gray As: theory against experiment

### Young's modulus
| source | value | notes |
|---|---|---|
| HSE06+D3 | 124 GPa | calculated |
| optB86b-vdW | 81.5 GPa | calculated |
| PET-OMat-S (machine-learned potential) | 74.57 GPa | calculated |
| r²SCAN+D3 | 73.7 GPa | calculated |
| OFR2 | 87.5 GPa | calculated |
| DFT (LDA) | 107 GPa | calculated |
| vdW-DF-cx | 94 GPa | calculated |
| r²SCAN+D4 | 64 GPa | calculated |
| r²SCAN+D3(BJ) | 78.04 GPa | calculated |
| DFT (PBE) | 61.5 GPa | calculated |
| vdW-DF3-opt2 | 79.4 GPa | calculated |
| PBE+D3 | 100 GPa | calculated |
| DFT (PBEsol) | 94.7 GPa | calculated |
| r²SCAN+rVV10 | 70.5 GPa | calculated |
| lab | 75.8 GPa | - |

### Lattice constant a
| source | value | notes |
|---|---|---|
| r²SCAN+D3(BJ) | 3.757 Å | calculated |
| DFT (LDA) | 3.759 Å | calculated |
| vdW-DF-cx | 3.787 Å | calculated |
| DFT (PBE) | 3.815 Å | calculated |
| rVV10 | 3.842 Å | calculated |
| r²SCAN+D4 | 3.751 Å | calculated |
| OFR2 | 3.769 Å | calculated |
| DFT (PBEsol) | 3.786 Å | calculated |
| revPBE+D3 | 3.759 Å | calculated |
| optB86b-vdW | 3.799 Å | calculated |
| MS2 | 3.759 Å | calculated |
| revTPSS | 3.775 Å | calculated |
| PBE+D3 | 3.782 Å | calculated |
| r²SCAN+rVV10 | 3.76 Å | calculated |
| lab | 3.76 Å | trigonal |
| lab | 3.762 Å | diffraction |
| lab | 3.77 Å | A7, 298 K |

### C66
| source | value | notes |
|---|---|---|
| optB86b-vdW | 46 GPa | calculated |
| PBE+D3 | 54.1 GPa | calculated |
| revTPSS | 44.8 GPa | calculated |
| SCAN | 46.8 GPa | calculated |
| DFT (LDA) | 55.8 GPa | calculated |
| vdW-DF3-opt2 | 45.1 GPa | calculated |
| optB88-vdW | 39 GPa | calculated |
| r²SCAN+rVV10 | 45.3 GPa | calculated |
| AM05 | 51.3 GPa | calculated |
| revPBE+D3 | 63.2 GPa | calculated |
| vdW-DF-cx | 50.8 GPa | calculated |
| DFT (PBEsol) | 52.7 GPa | calculated |
| rVV10 | 36.9 GPa | calculated |
| DFT (PBE) | 39.6 GPa | calculated |
| lab | 50 GPa | single crystal, ultrasonic pulse echo |

### Thermal expansion at 300 K
| source | value | notes |
|---|---|---|
| DFT (PBEsol) | 11.37 10⁻⁶/K | calculated |
| PET-OMAD-S (machine-learned potential) | 20.82 10⁻⁶/K | calculated |
| lab | 15.5 10⁻⁶/K | 300 K |

### Cohesive energy
| source | value | notes |
|---|---|---|
| DFT (PBE) | 2.97 eV/atom | calculated |
| r²SCAN+rVV10 | 3.06 eV/atom | calculated |
| lab | 3 eV per atom | 0 K |
| lab | 290 kJ/mol, or 3.01 eV per atom | standard atomization enthalpy |
| lab | 2.96 eV per atom | experimental |

### C44
| source | value | notes |
|---|---|---|
| PET-OMat-S (machine-learned potential) | 43.09 GPa | calculated |
| PET-OMAD-S+D3(BJ) (machine-learned potential) | 62.62 GPa | calculated |
| DFT (LDA) | 57.16 GPa | calculated |
| optB86b-vdW | 42.5 GPa | calculated |
| HSE06+D3 | 72.4 GPa | calculated |
| r²SCAN+D3(BJ) | 42.77 GPa | calculated |
| DFT (PBE) | 30.1 GPa | calculated |
| SCAN | 35.8 GPa | calculated |
| r²SCAN+rVV10 | 39.1 GPa | calculated |
| MS2 | 55.8 GPa | calculated |
| AM05 | 49.7 GPa | calculated |
| optB88-vdW | 30.3 GPa | calculated |
| PET-OMAD-S (machine-learned potential) | 48.04 GPa | calculated |
| DFT (PBEsol) | 50.89 GPa | calculated |
| lab | 22.5 GPa | single crystal, ultrasonic pulse echo |